Task: estimate the PET-MAD-S 1.6 (machine-learned potential) result for In2Al2PAs3 (P3m1) (under biaxial strain of +2.4% in the (10-10) plane, other dimensions fixed).
Answer: strain energy Es 13.56 meV/atom and mean in-plane stress (negative in compression) 3.452 GPa

Task: estimate the HSE result for Cr3N2 (R-3m) (remark: doubtful).
Answer: V/N 10.6 Å3/atom

Task: estimate the LC-ωPBE result for RbCdSb (P63/mmc).
Answer: calculated minimum direct energy gap 4.967 eV

Q: What does HSE give for Ag4TiTe4 (I-42m) (-4.5% biaxial strain in the (110) plane)?
A: The calculated minimum direct energy gap is 1.884 eV, the strain energy Es is 26.54 meV/atom and the mean in-plane stress (negative in compression) is -3.363 GPa.

Task: estimate the GGA-PBEsol result for Bi2ScAlO6 (R-3).
Answer: frequency of the lowest Γ-point optical mode (negative values denote imaginary frequencies) 96.20 1/cm, ε∞ (isotropic average) 6.487, isotropic average of the lattice thermal conductivity tensor at 300 K 3.339 W/m-K, κL perpendicular to c at 300 K 3.268 W/m-K, lattice thermal conductivity κL along c at 300 K 3.482 W/m-K and κl,avg (300 K, no isotope scattering) 3.339 W/m-K

Q: What does r²SCAN+rVV10 give for TlNbOBr4 (C2) (at a pressure of 4 GPa)?
A: The cell length a is 12.23 Å, the lattice parameter b is 3.891 Å, the unit-cell edge length c is 7.393 Å, the mass density is 6.286 g/cc, the average nearest-neighbor distance is 2.416 Å and the shortest Nb–X distance (X in the first shell) is 1.784 Å.
Experimentally, TlNbOBr4 (C2) has a = 13.049, b = 4.027, c = 7.706 Å (crystal structure determination, on the paper's own axes).

Task: estimate the LDA result for Ga2AlB2N5 (R3m).
Answer: harmonic mean of the directional hole effective masses 0.620 m_0

Task: estimate the GGA-PBEsol result for Ba2SrCaS4 (Cmmm).
Answer: V/N 28.4 Å3/atom

Q: What does HSE give for Cu2ZnGeSeSTe2 (Cm) (remark: doubtful)?
A: The calculated energy gap is 0.49 eV.

Task: estimate the HSE06+D3 result for AgNCO (Cmcm) (under biaxial strain of +1% in the (100) plane) (remark: doubtful: it relaxed to a cell whose proportions differ from the given one's by over 8%).
Answer: frequency of the lowest Γ-point optical mode (negative values denote imaginary frequencies) 14.61 1/cm

Task: estimate the MACE-MPA-0 (machine-learned potential) result for La3YO8 (Cm).
Answer: arithmetic mean of the Voigt and Reuss shear moduli 45.94 GPa, VRH-averaged elastic modulus E 119.9 GPa, highest zone-center phonon frequency of the computed cell 753.5 1/cm, energy relative to the composition-weighted average of LaO2 and YO2 in their Amm2 forms -3.079 meV/atom, ν (Hill average) 0.305 and speed of sound (longitudinal, polycrystalline) 5.302 km s⁻¹

Task: estimate the r²SCAN result for TaWSi2C4 (P3m1).
Answer: cell length a 3.150 Å, unit-cell edge length c 11.03 Å, mass density 8.215 g/cc and average nearest-neighbor distance 1.943 Å

Q: What does r²SCAN give for Lu4N2O3 (C2/m)?
A: The static εr is 18.8.

Task: estimate the GGA-PBEsol result for KCa2InBr6 (R3).
Answer: me* 0.72 m_0

Task: estimate the MVS result for FrKAg2Te2 (P-3m1).
Answer: calculated minimum direct energy gap 1.622 eV

Q: What does PBE0 give for Ca2AuSb (Fm-3m)?
A: The calculated energy gap is 1.19 eV.

Q: What does MACE-MPA-0 (machine-learned potential) give for YPd (Cmcm) (ε_[010] = -2.4%, uniaxial)?
A: The frequency of the lowest Γ-point optical mode (negative values denote imaginary frequencies) is 90.27 1/cm.

Task: estimate the PET-OMAD-S (machine-learned potential) result for BaSr3Ni4Si4 (I4mm) (under biaxial strain of +1.5% in the (100) plane) (remark: without LO-TO splitting).
Answer: highest phonon wavenumber at q = 0 (without LO–TO splitting) 358 1/cm

Q: What does rev-vdW-DF2 give for Zr2Pd4HgAu (Cmmm)?
A: The formation energy per atom is -0.65 eV atom⁻¹.

Task: estimate the MS-B86bl result for IrCu (I41/amd) (on the lattice of IrRh).
Answer: DOS near EF (about ±0.2 eV) 1.013 states/eV per atom and mean magnitude of the group velocity on the Fermi surface 2.804 10⁵ m/s

Q: What does vdW-DF-cx give for Ba2AlTaO6 (Fm-3m)?
A: The bulk elastic modulus is 175 GPa.

Task: estimate the rVV10 result for CeHCl2 (P63/mmc).
Answer: net spin moment 0.25 Bohr magnetons per atom

Q: What does TASK give for PtAg (R-3m) (on the lattice of PtPd)?
A: The DOS near EF (about ±0.2 eV) is 0.333 states/eV per atom and the mean magnitude of the group velocity on the Fermi surface is 9.780 10⁵ m/s.

Task: estimate the HSE result for wurtzite BeO (P63mc) (ε_[0001] = -0.75%, uniaxial).
Answer: calculated energy gap 9.56 eV
Experiment gives unstrained BeO (P63mc) a band gap of 10.59 eV (ground-state structure, not zinc-blende).